Calculated properties

LDA gives the (001) face of SrGeSe3 in C2/m (14.1 Å slab) an electron affinity of 3.67 eV.
r2SCAN predicts that a neutral vacancy on the aluminum sublattice (VAl) in Mo5CuAl2 in P-4m2 (pure-element reservoirs, 32-atom supercell) has a formation energy of 3.38 eV.
HSE06 predicts that ZnSe in P42/mnm has a volume of 24.3 Å³ per atom. Experiment gives ZnSe (F-43m) a volume of 22.76 Å³/atom (diffraction).
GAM predicts that HfTiSe4 in Imma (remark: doubtful: it includes the strain energy of another functional's geometry) has a formation energy of -0.72 eV per atom.